Compound  Symmetry  System  Functional  Result  experimental value
C49 HfGe2  -  -2% uniaxial strain along [001]  r²SCAN  lattice constant a 3.810 Å; lattice constant b 15.13 Å; lattice constant c 3.678 Å; density 10.15 g/cm³; mean distance to the nearest neighbour 2.652 Å; shortest distance from Ge to its first shell of neighbours 2.564 Å  HfGe2 (Cmcm): a = 3.815, b = 15.004, c = 3.78 Å (diffraction, on the paper's own axes)
zinc-blende AlP  F-43m  -  r²SCAN  lattice constant a 5.472 Å; density 2.349 g/cm³; mean distance to the nearest neighbour 2.370 Å; shortest distance from P to its first shell of neighbours 2.370 Å; longest distance from P to its first shell of neighbours 2.370 Å  a = 5.463 Å (298 K), density = 2.4 g/cm³ (cubic, 300 K)
ZrMoTe4  Pmmn, no. 59  -  r²SCAN+rVV10  lattice constant a 3.713 Å; lattice constant b 13.93 Å; lattice constant c 6.467 Å; density 6.926 g/cm³; mean distance to the nearest neighbour 2.776 Å  -
ZrNbV2Ge2  P4mm, no. 99  -  r²SCAN  lattice constant a 3.648 Å; lattice constant c 7.234 Å; density 7.438 g/cm³; mean distance to the nearest neighbour 2.619 Å  -
AgLi2LaP2  P-3m1  -1.5% uniaxial strain along [0001]  HSE06  lattice constant a 4.283 Å; lattice constant c 6.775 Å; density 4.976 g/cm³; mean distance to the nearest neighbour 2.658 Å; shortest distance from P to its first shell of neighbours 2.570 Å; longest distance from P to its first shell of neighbours 3.020 Å  -
Ca2PbBr6  C2/m, no. 12  +1.2% biaxial strain in the (001) plane  r²SCAN+D3(BJ)  lattice constant a 17.82 Å; lattice constant b 4.340 Å; lattice constant c 7.964 Å; density 4.162 g/cm³; mean distance to the nearest neighbour 2.919 Å; shortest distance from Br to its first shell of neighbours 2.902 Å  -
MgCd3S4  P-43m  -  r²SCAN  lattice constant a 5.822 Å; density 4.121 g/cm³; mean distance to the nearest neighbour 2.489 Å  -
VMnAl2  F-43m, no. 216  -  HSE06  lattice constant a 5.845 Å; density 5.316 g/cm³; mean distance to the nearest neighbour 2.531 Å; shortest distance from V to its first shell of neighbours 2.531 Å; longest distance from V to its first shell of neighbours 2.531 Å  -
hexagonal diamond Si  P63/mmc  -  HSE06  lattice constant a 3.831 Å; lattice constant c 6.329 Å; density 2.319 g/cm³; mean distance to the nearest neighbour 2.351 Å; shortest distance from Si to its first shell of neighbours 2.351 Å; longest distance from Si to its first shell of neighbours 2.369 Å  a = 3.8, c = 6.28 Å (δ-Si, α-La type, decompressed from β-Si); Si (Fd-3m): density = 2329 kg/m³ (293 K)
CaBi  P63/mmc  +1.6% biaxial strain in the (0001) plane  r²SCAN  lattice constant a 4.974 Å; lattice constant c 6.680 Å; density 5.779 g/cm³; mean distance to the nearest neighbour 3.322 Å; shortest distance from Ca to its first shell of neighbours 3.322 Å; longest distance from Ca to its first shell of neighbours 3.322 Å  -
rhombohedral LaGaO3  R-3c, no. 167  +2.4% biaxial strain in the (0001) plane  r²SCAN  lattice constant a 5.664 Å; lattice constant c 13.16 Å; density 6.995 g/cm³; mean distance to the nearest neighbour 2.094 Å; shortest distance from La to its first shell of neighbours 2.454 Å; longest distance from La to its first shell of neighbours 2.454 Å  unstrained LaGaO3 (R-3c): a = 5.543, c = 13.433 Å (diffraction); unstrained LaGaO3 (perovskite, Pnma): density = 7.208 g/cm³ (from unit-cell volume)
BeZn2SeTe2  P3m1, no. 156  -  r²SCAN  lattice constant a 4.116 Å; lattice constant c 10.06 Å; density 5.331 g/cm³; mean distance to the nearest neighbour 2.437 Å  -
MgHfAg4  Cmmm, no. 65  at 1.5 GPa  r²SCAN  lattice constant a 4.880 Å; lattice constant b 8.880 Å; lattice constant c 4.906 Å; density 9.909 g/cm³; mean distance to the nearest neighbour 2.852 Å; shortest distance from Hf to its first shell of neighbours 2.853 Å  -
LaPbO2Br  I4mm, no. 107  +2% biaxial strain in the (001) plane  r²SCAN  lattice constant a 4.184 Å; lattice constant c 12.95 Å; density 6.712 g/cm³; mean distance to the nearest neighbour 2.586 Å; shortest distance from Pb to its first shell of neighbours 2.398 Å; longest distance from Pb to its first shell of neighbours 2.398 Å  -
Ti6PdAu  Pm-3  -  r²SCAN  lattice constant a 5.068 Å; density 7.533 g/cm³; mean distance to the nearest neighbour 2.595 Å  -
CsNaPdH2  I4mm, no. 107  +0.75% biaxial strain in the (001) plane  r²SCAN  lattice constant a 3.968 Å; lattice constant c 14.45 Å; density 3.857 g/cm³; mean distance to the nearest neighbour 2.165 Å; shortest distance from H to its first shell of neighbours 1.661 Å; longest distance from H to its first shell of neighbours 1.684 Å  -
Sr2Au2ZnSi5  Amm2, no. 38  -1% uniaxial strain along [100]  r²SCAN  lattice constant a 6.212 Å; lattice constant b 6.207 Å; lattice constant c 10.19 Å; density 6.550 g/cm³; mean distance to the nearest neighbour 2.676 Å; shortest distance from Zn to its first shell of neighbours 2.585 Å  -
ordered NaLiS0.5Se0.5  P4mm, no. 99  -  PBEsol  lattice constant a 4.091 Å; lattice constant c 6.669 Å; density 2.542 g/cm³; mean distance to the nearest neighbour 2.619 Å  -
CoCu5  P4/mmm, no. 123  +2.25% uniaxial strain along [001]  r²SCAN  lattice constant a 2.470 Å; lattice constant c 11.26 Å; density 9.108 g/cm³; mean distance to the nearest neighbour 2.470 Å; shortest distance from Co to its first shell of neighbours 2.470 Å; longest distance from Co to its first shell of neighbours 2.570 Å  -
Li2AgBiBr6  R3, no. 146  +2% biaxial strain in the (0001) plane  r²SCAN  lattice constant a 7.176 Å; lattice constant c 18.94 Å; density 4.778 g/cm³; mean distance to the nearest neighbour 2.756 Å; shortest distance from Li to its first shell of neighbours 2.679 Å; longest distance from Li to its first shell of neighbours 2.985 Å  -
CdAs2  I4122, no. 98  +0.8% uniaxial strain along [001]  HSE06  lattice constant a 8.038 Å; lattice constant c 4.745 Å; density 5.681 g/cm³; mean distance to the nearest neighbour 2.534 Å; shortest distance from Cd to its first shell of neighbours 2.731 Å; longest distance from Cd to its first shell of neighbours 2.731 Å  unstrained CdAs2 (tetragonal, I4122): a = 7.95, c = 4.68 Å, density = 5.88 g/cm³
1T-NbSe2  P-3m1, no. 164  -  rVV10  lattice constant a 3.525 Å; lattice constant c 6.327 Å; density 6.120 g/cm³; mean distance to the nearest neighbour 2.641 Å; shortest distance from Se to its first shell of neighbours 2.641 Å; longest distance from Se to its first shell of neighbours 2.641 Å  a = 3.53, c = 6.29 Å (1T); NbSe2 (P63/mmc): density = 6.28 g/cm³
hexagonal MoTe2  -  -1% uniaxial strain along [1-100]  r²SCAN+rVV10  lattice constant a 3.518 Å; lattice constant c 14.21 Å; density 7.611 g/cm³; mean distance to the nearest neighbour 2.713 Å; shortest distance from Te to its first shell of neighbours 2.713 Å; longest distance from Te to its first shell of neighbours 2.721 Å  unstrained MoTe2 (2H, P63/mmc): a = 3.519, c = 13.964 Å (slightly Te-deficient, MoTe2-x with x 0.01 to 0.1); unstrained MoTe2 (hexagonal, P63/mmc): density = 7.7 g/cm³ (298 K)
C49 TiSi2  Cmcm, no. 63  -  r²SCAN  lattice constant a 3.529 Å; lattice constant b 13.51 Å; lattice constant c 3.564 Å; density 4.067 g/cm³; mean distance to the nearest neighbour 2.489 Å  density = 3.9 g/cm³ (C49); TiSi2 (Cmcm): a = 3.55, b = 13.49, c = 3.55 Å (film, X-ray diffraction, on the paper's own axes)